Simulation summary

- RbCrP2O7 (P21/c): r²SCAN+U Curie Weiss temperature -5.1 K
- Mg2Pd2CuZn5 (P4/mbm): r²SCAN states at the Fermi level per eV per atom of its element (Pd 4d) 0.13, states at the Fermi level per eV per atom of its element (Cu 3d) 0.099, states at the Fermi level per eV per atom of its element (Zn 3d) 0.006
- CaLa2Bi2 (P4/mbm): r²SCAN+rVV10 resistivity times mean free path along worst axis 124 ×10⁻¹⁶ Ω m²
- La2CoC4 (Ibam): r²SCAN magnetisation 0.080 T, spin polarisation at Fermi level 12 %
- SrLa5Zn6 (Cmmm): r²SCAN plasma frequency 3.28 eV, rms Fermi velocity 3.45 ×10⁵ m/s, resistivity times mean free path 18.2 ×10⁻¹⁶ Ω m², lowest plasma frequency 3.18 eV, highest plasma frequency 3.45 eV, resistivity times mean free path along best axis 16.9 ×10⁻¹⁶ Ω m²
- KNaGdNbO5 (P4/nmm): r²SCAN shear modulus 41.9 GPa, Young's modulus 108 GPa, Poisson ratio 0.29, density 4.95 g/cm³, hydrostatic bulk modulus 84.2 GPa, universal anisotropy index 0.78
- Ti7Nb3Ga3Sb3 (P-62m): r²SCAN quadrupole coupling size (Ga) 40.7 MHz, highest NQR line (Ga) 21.1 MHz, field gradient Vzz (Sb) -12.7 ×10²¹ V/m², field gradient's asymmetry (Sb) 0.46, quadrupole coupling size (Sb) 167 MHz, highest NQR line (Sb) 48.1 MHz
- Y2CuGe3 (Pmm2): r²SCAN states at the Fermi level per eV per atom of its element (Y 4d) 0.70, states at the Fermi level per eV per atom of its element (Cu 3d) 0.080, states at the Fermi level per eV per atom of its element (Ge 4s) 0.043, states at the Fermi level per eV per atom of its element (Ge 4p) 0.15
- Mn3Cr2Si3O12 garnet: r²SCAN+U effective density of valence states at 300 K 1.2e+20 per cm³, distance to the next valence band of its spin 0.00 eV, distance to the valence top of the other spin 1.69 eV
- La3Nb2N5Se2 (I4/mmm): r²SCAN mean Bader charge (La) 1.93 e, mean Bader charge (Nb) 2.41 e, mean Bader charge (N) -1.64 e, mean Bader charge (Se) -1.21 e
- NaTlThCl6 (P-31c): HSE calculated least direct gap 5.43 eV, calculated band gap with spin-orbit coupling 4.99 eV, calculated least direct gap with spin-orbit coupling 5.04 eV
- V(SO4)F (P-1): r²SCAN+U shifted to the HSE06 gap refractive index at 589 nm (at 53° from a) 1.70, refractive index at 589 nm (at 42° from a) 1.74, refractive index at 589 nm (at 54° from c) 1.78
- Pb3(IO3)2Cl4 (C2/c): r²SCAN shifted to the HSE06 gap+SOC refractive index at long wavelengths 2.16, electronic permittivity 4.65, refractive index at 589 nm 2.24, birefringence at long wavelengths 0.075, birefringence at 589 nm 0.080, Abbe number 19
- NaAg2PuBr6 (R-3): HSE calculated band gap 3.27 eV
- SrNiSi (P21/c): r²SCAN mean interband ε2 from 800 to 2500 nm 28
- CsHI (Immm): r²SCAN+rVV10 volume 41.9 Å³/atom
- Tl3InO6 (R-3): r²SCAN mean Bader basin volume (Tl) 16.8 Å³, mean Bader basin volume (In) 11.7 Å³, mean Bader basin volume (O) 13.7 Å³
- YbAu3 (Pmmn): r²SCAN volume 19.6 Å³/atom [measured: volume 18.70 Å³/atom (diffraction)]
- MnC6H2O4N2·2H2O (P-1): r²SCAN+rVV10 elastic constant (C11) 70.5 GPa, elastic constant (C12) 25.2 GPa, elastic constant (C13) 47.8 GPa, elastic constant (C22) 30.8 GPa, elastic constant (C23) 25.1 GPa, elastic constant (C33) 89.9 GPa
- HfZr2Ir3 (Immm): r²SCAN reflectance (450 nm) 47 %, reflectance (550 nm) 52 %, reflectance (633 nm) 54 %, reflectance (650 nm) 53 %
- LaIrAl2 (R-3m): r²SCAN colour CIELAB (L*) 74, colour CIELAB (a*) 6, colour CIELAB (b*) -1, colour CIELAB (C*) 6
- C9H13ClNO2P (P-1): r²SCAN+rVV10 elastic constant (C24) -4.9 GPa, elastic constant (C25) -0.1 GPa, elastic constant (C26) -2.6 GPa, elastic constant (C34) -0.7 GPa, elastic constant (C35) 0.0 GPa, elastic constant (C36) 0.5 GPa
- CsNa2CeBr6 (R3): HSE calculated least direct gap 4.83 eV
- SrCuSi (P63/mmc): r²SCAN quadrupole coupling size (Cu) 12.2 MHz, highest NQR line (Cu) 6.11 MHz, field gradient Vzz (Si) -1.95 ×10²¹ V/m², field gradient's asymmetry (Si) 0.00
- Sc2ZrGa9 (P4/mmm): r²SCAN states at the Fermi level 0.37 per eV per atom
- Li2InSn (Pmmn): r²SCAN states at the Fermi level per eV per atom of its element (In 5s) 0.12, states at the Fermi level per eV per atom of its element (In 5p) 0.27, states at the Fermi level per eV per atom of its element (Sn 5s) 0.050, states at the Fermi level per eV per atom of its element (Sn 5p) 0.36
- Ir2In3 (P-3m1): r²SCAN (remark: metallic, and in good metals electrons carry most of the heat) electronic thermal conductivity by Wiedemann Franz at 300 K 42 W/(m K), bulk over shear modulus 2.77, longitudinal sound speed 4.22 km/s, transverse sound speed 2.08 km/s, mean sound speed 2.34 km/s, Debye temperature 259 K, minimum lattice thermal conductivity 0.65 W/(m K)
- Mg3Ga2 (R-3c): r²SCAN absorption of a small sphere in water (400 to 700 nm) 5.9 μm²/μm³, absorption of a small sphere in water (700 to 1350 nm) 3.6 μm²/μm³
- Y2CoNiAl4 (Amm2): r²SCAN reflectance (450 nm) 53 %, reflectance (550 nm) 52 %, reflectance (633 nm) 53 %, reflectance (650 nm) 53 %
- TaCrGaC (P-3m1): r²SCAN interband ε2 (0.5 eV) 30, interband ε2 (0.75 eV) 48, interband ε2 (1 eV) 30, interband ε2 (1.25 eV) 37, interband ε2 (1.5 eV) 24, interband ε2 (2 eV) 20
- HfRhPtZn (F-43m): r²SCAN colour CIELAB (L*) 66, colour CIELAB (a*) 11, colour CIELAB (b*) -6, colour CIELAB (C*) 12
- Rh7Pt3 (C2/m): r²SCAN nearest neighbours (Rh–Pt) 2.70 Å, nearest neighbours (Rh–Rh) 2.70 Å